{"compound": "EuNi2Bi2", "space_group": "P4/nmm, #129", "method": "PBE+U", "lattice parameter along the a axis [Å]": 4.695, "unit-cell edge length c [Å]": 10.36}
{"compound": "SnZrO3", "space_group": "P4mm, #99", "method": "r2SCAN", "harmonic average of the effective mass of holes over crystal directions [m₀]": 0.546, "ΔE relative to Pm-3m [meV per atom]": -120.4}
{"compound": "wurtzite AlN", "space_group": "P63mc", "system": "+1.5% biaxial strain in the (0001) plane, other dimensions held", "method": "AM05", "strain energy [meV per atom]": 7.224, "mean in-plane stress σ∥ (positive = tensile) [GPa]": 7.195}
{"compound": "ordered Ge0.125Si0.875", "space_group": "P-4m2, #115", "system": "-3% biaxial strain in the (001) plane", "method": "PBE", "calculated E_gap [eV]": 0.22}
{"compound": "zeta′-Au5Sn", "method": "LDA", "near-Fermi-level density of states (DOS, window half-width ≈ 0.2 eV) [states/eV per atom]": 0.257}
{"compound": "ordered Mg0.5Cd0.5Ni2O4", "space_group": "I-4m2, #119", "method": "PBE", "mean atomic volume [Å³/atom]": 10.7}
{"compound": "Be3CoO4", "space_group": "Amm2, #38", "method": "MACE-MPA-0 (machine-learned potential)", "remark": "not the ground state; without LO-TO splitting", "highest-frequency Γ mode without LO–TO splitting [cm-1]": 845}
{"compound": "HfTaSi", "space_group": "Ima2, #46", "system": "on the lattice of HfWSi", "method": "LAK", "near-Fermi-level density of states (DOS, window half-width ≈ 0.2 eV) [states/eV per atom]": 0.467}
{"compound": "Pb5P", "space_group": "R32, #155", "method": "PBE", "near-Fermi-level density of states (DOS, window half-width ≈ 0.2 eV) [states/eV per atom]": 0.560}
{"compound": "Ca2SnO4", "space_group": "Pbam, #55", "system": "+3.6% shear strain between [100] and [010]", "method": "PBEsol", "calculated E_gap [eV]": 2.82, "experiment": "unstrained Ca2SnO4 (Pbam): band gap = 5.05 eV"}
{"compound": "SrFI", "space_group": "P4/nmm", "method": "PBE", "static dielectric constant ε0": 7.2}
{"compound": "ZrTe2", "system": "two-dimensional structure, -0.75% biaxial strain in its plane", "method": "rSCAN", "near-Fermi-level density of states (DOS, window half-width ≈ 0.2 eV) [states/eV per atom]": 0.304}
{"compound": "L10 FePd", "method": "AM05", "near-Fermi-level density of states (DOS, window half-width ≈ 0.2 eV) [states/eV per atom]": 0.647, "mean Fermi velocity ⟨vF⟩ [10⁵ m/s]": 4.673, "electron spin polarization in an energy window around EF [%]": -57.69, "highest spin moment of any atom [Bohr magnetons]": 2.880, "experiment": "ordered moment = 3.01 μB (for Fe, extrapolated from room temperature to 0 K, by neutron diffraction)"}
{"compound": "TaSe2", "system": "two-dimensional structure", "method": "PBEsol", "near-Fermi-level density of states (DOS, window half-width ≈ 0.2 eV) [states/eV per atom]": 0.600}
{"compound": "BaCo2CO", "space_group": "Fmmm, #69", "method": "PBE", "net magnetization [μB/atom]": 0.02}
{"compound": "ordered Mg0.75Hg0.25", "space_group": "Pm-3m, #221", "system": "on the lattice of Mg3In", "method": "PBEsol", "bulk modulus B [GPa]": 34}
{"compound": "HfVMo2", "space_group": "P2/m", "method": "SevenNet-l3i5 (machine-learned potential)", "remark": "without LO-TO splitting", "highest-frequency Γ mode without LO–TO splitting [cm-1]": 237}
{"compound": "BaSnO3", "space_group": "Imma, #74", "system": "started as Pnma", "method": "PBEsol", "ΔE relative to Imma [meV per atom]": 0.13}
{"compound": "Li3PS4", "space_group": "I-42m, #121", "method": "PBE", "formation enthalpy [eV per atom]": -0.94}
{"compound": "AuCu5Br6", "space_group": "P3m1, #156", "method": "LDA", "average electron effective mass [m₀]": 0.14}
{"compound": "EuHgCl4", "space_group": "I41/a, #88", "method": "PBE+U", "mean atomic volume [Å³/atom]": 28.6}
{"compound": "face-centered cubic Ru", "method": "vdW-DF2", "bulk modulus B [GPa]": 236, "experiment": "Ru (P63/mmc): bulk modulus = 320.8 GPa (298 K, isothermal)"}
{"compound": "rhombohedral Sb", "space_group": "R-3m, #166", "system": "+1% biaxial strain in the (0001) plane", "method": "SCAN", "remark": "doubtful", "near-Fermi-level density of states (DOS, window half-width ≈ 0.2 eV) [states/eV per atom]": 0.107}
{"compound": "HgGa2S4", "space_group": "Ama2", "method": "PW91", "remark": "doubtful: it includes the strain energy of another functional's geometry", "ΔE relative to the I-4 configuration [meV per atom]": 47.47}
{"compound": "Sc2AgAl", "space_group": "F-43m, #216", "method": "PBE", "volumetric mass density [g/cc]": 4.696, "average nearest-neighbor distance [Å]": 2.955, "lattice parameter along the a axis [Å]": 6.825, "avg. NN distance at the Sc site (8 neighbors) [Å]": 2.955}
{"compound": "ordered Ni2Ge0.25Si0.75", "space_group": "Pm, #6", "system": "-1.2% uniaxial strain along [001]", "method": "PBE", "near-Fermi-level density of states (DOS, window half-width ≈ 0.4 eV) [states/eV per atom]": 0.423, "strain energy [meV per atom]": 0.969, "σ (uniaxial, tension positive) [GPa]": -2.392}
{"compound": "YSc2In2N5", "space_group": "R3m, #160", "method": "PBEsol", "calculated E_gap [eV]": 1.19}
{"compound": "TiRh3", "space_group": "Pm-3m", "method": "PBE", "volumetric mass density [g/cc]": 10.40, "average nearest-neighbor distance [Å]": 2.721, "lattice parameter along the a axis [Å]": 3.847, "avg. NN distance at the Rh site (12 neighbors) [Å]": 2.721, "experiment": "density = 10.51 g/cm³, a = 3.845 Å (AuCu3 type)"}
{"compound": "laffittite (AgHgAsS3)", "system": "-0.5% biaxial strain in the (001) plane", "method": "PET-OMat-S (machine-learned potential)", "mean atomic volume [Å³/atom]": 23.5, "experiment": "unstrained AgHgAsS3 (Cc): volume = 21.86 Å³/atom (diffraction)"}
{"compound": "InTaN2O", "space_group": "C2/m, #12", "method": "HSE06@PBE", "calculated E_gap [eV]": 1.82}
{"compound": "ordered Sn0.25Ge1.75Pb", "space_group": "Cm, #8", "method": "LDA", "mean atomic volume [Å³/atom]": 27.5}
{"compound": "ordered Cd0.5Hg0.5Te", "space_group": "P4/mmm, #123", "method": "PET-OMat-S (machine-learned potential)", "mean atomic volume [Å³/atom]": 28.9}